Simulation summary

Formula  Symmetry  Case  Theory  Remark  Result  expt.
AlBNP  Pmm2  ε_[001] = -1.2%, uniaxial  HSE06 hybrid DFT  -  calculated energy gap 0.00 eV  -
AlB2-type TiB2  P6/mmm  -  r2SCAN meta-GGA  doubtful: two programs disagree under PBEsol  ρ(300 K) 6.7 micro-ohm cm  resistivity 7.4 μΩ cm (polycrystal, 99% dense, 298 K, four-point ac impedance)
ordered K2S0.5Se0.5  R-3m  -  DFT (PBEsol)  -  calculated energy gap 2.15 eV  -
A15 V3Pt  Pm-3n  ε_[110] = -0.75%, uniaxial  DFT (PBEsol)  without LO-TO splitting  ω_max(Γ) 296 1/cm  -